DFT results

* tetragonal Hf2ZrSr3O9 (P4/mmm, no. 123), (110) biaxial strain, ε = -0.75%: GGA-PBEsol energy relative to the unstrained cell 1.738 meV/atom, mean in-plane stress, positive in tension -2.524 GPa
* tetragonal ScInN2 (P-4m2, no. 115), +1% biaxial strain in (001), no Poisson relaxation: SevenNet-l3i5+D3(BJ) (machine-learned potential) energy relative to the unstrained cell 2.577 meV/atom, mean in-plane stress, positive in tension 2.735 GPa
* monoclinic Ge3Si7 (Cm, no. 8), (100) biaxial strain, ε = +1%: DFT-LDA electron effective mass 0.26 electron masses
* monoclinic GeSi3O8 (C2/m, no. 12), (100) biaxial strain, ε = +1%: GGA-PBEsol hole mass (harmonic mean over directions) 1.242 m_e, energy relative to the unstrained cell 2.556 meV/atom, mean in-plane stress, positive in tension 5.298 GPa
* wurtzite MgSe (P6_3mc, no. 186): vdW-DF-cx volume 26.4 Å³ per atom
* Sb2SSeTe, free-standing 2D crystal, biaxial in-plane strain ε = +1.5%: r²SCAN+D3(BJ) energy relative to the unstrained cell 3.235 meV/atom, mean in-plane stress, positive in tension 1.394 N/m
* trigonal Ga2TeSe (P-3m1, no. 164), -2.4% axial strain in the [0001] direction: PBE+D3(BJ) lattice constant a 3.946 Å, lattice constant c 15.87 Å, density 5.370 g/cm³, mean distance to the nearest neighbour 2.511 Å, shortest distance from Se to its first shell of neighbours 2.526 Å, longest distance from Se to its first shell of neighbours 2.526 Å
* trigonal AlGa2PAs2 (P3m1, no. 156): MACE-MPA-0 (machine-learned potential) formation energy -0.43 eV per atom
* tetragonal Al2In (I4/mmm, no. 139), at p = 4 GPa: GGA-PBEsol lowest optical phonon at the zone centre (negative if imaginary) 62.88 cm⁻¹
* Ag (I4/mmm): GGA-PBE density of states within about 0.2 eV of the Fermi level 0.281 states/eV per atom, mean Fermi velocity 13.93 10⁵ m/s
* hexagonal Fe3Mn (P-6m2, no. 187): GGA-PBE (remark: doubtful: it includes the strain energy of another functional's geometry) energy relative to the C2/m structure -78.85 meV/atom
* Zr4FeP (P4/mcc): GGA-PBE lattice constant a 6.371 Å, lattice constant c 5.539 Å
* θ-Ga2Cu, +1.5% axial strain in the [110] direction: CHGNet 0.3.0 (machine-learned potential) volume 16.3 Å³ per atom; vs measured: unstrained Ga2Cu (P4/mmm): volume 15.59 Å³/atom (diffraction)
* VTa2NbS8 (Pmmm), -1% biaxial strain in the (001) plane: GGA-PBEsol magnetic moment 0.06 μB per atom
* trigonal Si3CGe2 (P3m1, no. 156), (0001) biaxial strain, ε = +0.75%: DFT-LDA computed band gap 0.00 eV
* orthorhombic SnPb2S2Se (Imm2, no. 44): GGA-PBEsol formation energy -0.51 eV per atom
* orthorhombic WHfO5 (Pmn2_1, no. 31), -0.5% axial strain in the [100] direction: GGA-PBEsol electron effective mass 0.67 electron masses
* calcite CaCO3 (R-3c, no. 167), strained +2.25% in shear between [1-100] and [0001]: LAK computed band gap 5.77 eV
* trigonal AlGaN2 (P3m1, no. 156), -1.5% axial strain in the [1-100] direction: GGA-PBE energy relative to the unstrained cell 2.469 meV/atom, uniaxial stress, positive in tension -4.310 GPa
* HfZrNb2O8 (P422): SevenNet-l3i5 (machine-learned potential) elastic constant C11 228.9 GPa, elastic constant C12 192.8 GPa, elastic constant C13 128.4 GPa, elastic constant C33 337.2 GPa, elastic constant C44 -46.66 GPa
* hexagonal TiZrO4 (P6_3mc, no. 186): GGA-PBEsol shear modulus (Hill average) 14.60 GPa, Young's modulus (Hill average) 41.53 GPa, Poisson's ratio (Hill average) 0.422, longitudinal speed of sound in a polycrystal 7.234 km/s, transverse speed of sound in a polycrystal 2.659 km/s, elastic Debye temperature 298.8 K; vs measured: TiZrO4 (alloy, Pbcn): Young's modulus 161 GPa (impulse excitation on ceramics of several porosities)
* trigonal TaWTiC3 (P3m1, no. 156), (0001) biaxial strain, ε = -0.5%: PET-MAD-S 1.6 (machine-learned potential) volume 10.5 Å³ per atom
* monoclinic NbZr2Hf4N7 (C2/m, no. 12): GGA-PBE formation energy -1.66 eV per atom
* cubic CoVSi (F-43m, no. 216): GGA-PBEsol lowest optical phonon at the zone centre (negative if imaginary) 307.6 cm⁻¹, birefringence (extraordinary less ordinary index) 0.000
* SnGe (P63mc): rVV10 (remark: doubtful: it includes the strain energy of another functional's geometry) formation energy 0.07 eV per atom
* trigonal Cd6Se5Te (P3m1, no. 156): Stillinger-Weber (force field) elastic constant C44 26.42 GPa, Poisson's ratio (Hill average) 0.266, longitudinal speed of sound in a polycrystal 3.906 km/s, transverse speed of sound in a polycrystal 2.206 km/s, elastic Debye temperature 238.7 K
* orthorhombic SnNi (Pnma, no. 62), -1.5% axial strain in the [001] direction: GGA-PBEsol (remark: without LO-TO splitting) highest zone-center phonon 223 cm⁻¹
* In3GaN3As (P3m1), +2% biaxial strain in the (11-20) plane, other dimensions held: GFN1-xTB (tight binding) energy relative to the unstrained cell 7.328 meV/atom, mean in-plane stress, positive in tension 3.099 GPa
* hexagonal Na3Sb (P6_3/mmc, no. 194), at p = 8 GPa: r²SCAN lattice constant a 4.949 Å, lattice constant c 8.690 Å, density 3.436 g/cm³, mean distance to the nearest neighbour 2.854 Å, shortest distance from Na to its first shell of neighbours 2.850 Å, longest distance from Na to its first shell of neighbours 3.225 Å; vs measured: Na3Sb (Na3As type, P63/mmc) at ambient pressure: density 2.67 g/cm³; Na3Sb (hexagonal, P63/mmc) at ambient pressure: a = 5.366, c = 9.515 Å
* GaP: B3LYP computed smallest direct gap 2.984 eV; vs measured: smallest direct gap 2.9 eV
* γ-MgH2 (Pbcn, no. 60), starting space group Pbcn: GGA-PBEsol (remark: without LO-TO splitting) highest zone-center phonon 1454 cm⁻¹
* CuSn4 (Ccce), -1.5% biaxial strain in the (010) plane: GGA-PBEsol (remark: doubtful: the k-mesh, or the interpolation on it, may be too coarse) mean in-plane stress, positive in tension -2.444 GPa